Simulation summary

orthorhombic InBPSb (space group P2221); PET-MAD-S 1.6 (machine-learned potential) (remark: doubtful: it relaxed to a cell whose proportions differ from the given one's by over 8%); V/N: 21.0 Å³/atom
tetragonal MgBeSi2As4 (space group I-4); MACE-MPA-0 (machine-learned potential); V/N: 21.8 Å³/atom
rhombohedral Al6O (space group R-3m); HSE06 hybrid DFT; V/N: 21.5 Å³/atom
orthorhombic YSi2 (space group Cmcm); MACE-MPA-0 (machine-learned potential); V/N: 19.8 Å³/atom [expt.: YSi2 (P6/mmm): volume 17.71 Å³/atom (diffraction)]
gamma-Cu3Sn; SCAN; V/N: 13.9 Å³/atom [expt.: Cu3Sn (Cmcm): volume 14.29 Å³/atom (293 K, diffraction)]
monoclinic Li2AgAsSeS3 (space group Cm), (100) plane strained biaxially by +1.2%; HSE06 hybrid DFT; V/N: 22.1 Å³/atom
CaLaMg4Cu4 (space group P-1); HSE12s; V/N: 22.3 Å³/atom
Cd2SeTe (space group Pmn21); DFT (PBEsol); V/N: 31.1 Å³/atom
Zr2Pt6B (space group Fm-3m); DFT (PBEsol); V/N: 15.3 Å³/atom
Ta7Mo (space group I4/mmm), +0.5% biaxial strain in the (001) plane; PET-OMat-S (machine-learned potential); V/N: 18.0 Å³/atom
tetragonal Sc5InTe4 (space group I4/m), external pressure of 0.5 GPa; BEEF-vdW; V/N: 25.8 Å³/atom
orthorhombic SiSe2; r²SCAN+D3(BJ); V/N: 28.0 Å³/atom [expt.: volume 28.28 Å³/atom (diffraction)]
cubic Ca6Al2O (space group Fm-3m); r2SCAN meta-GGA; V/N: 26.7 Å³/atom
orthorhombic Pd3Au3In2 (space group Pmmm), uniaxially strained by -1% along [001]; r2SCAN meta-GGA; V/N: 17.1 Å³/atom
tetragonal Mg3Lu4Al (space group P4/mmm), (001) plane strained biaxially by +1.2%; DFT (PBEsol); V/N: 24.0 Å³/atom
tetragonal TiNi4Al5 (space group P4/mmm), (001) plane strained biaxially by +2%; DFT (PBEsol); V/N: 12.8 Å³/atom
monoclinic Tl5Br4I (space group C2/m), (001) plane strained biaxially by +3%; DFT (PBEsol); V/N: 37.0 Å³/atom
MnV (space group Pm-3m); r²SCAN-L; V/N: 11.8 Å³/atom [expt.: volume 12.19 Å³/atom (diffraction)]
cubic WZn12 (space group Im-3); r2SCAN meta-GGA; V/N: 15.2 Å³/atom
triclinic C2Cl16Si6 (space group P-1), external pressure of 1.5 GPa; r²SCAN+rVV10; V/N: 22.1 Å³/atom
CdZnPbSe4 (space group I-4); r2SCAN meta-GGA; V/N: 28.3 Å³/atom
monoclinic C8H8N4O2 (space group P21/c), external pressure of 1.5 GPa; r²SCAN+D3(BJ)-ATM; V/N: 8.1 Å³/atom [expt.: C8H8N4O2 (P21/c) at ambient pressure: volume 8.95 Å³/atom (100 K, diffraction)]
C2ClNO (space group P-1), at 1.5 GPa; rev-vdW-DF2; V/N: 15.2 Å³/atom
Cu3In2 (space group P-3m1); DFT (PBEsol); V/N: 16.4 Å³/atom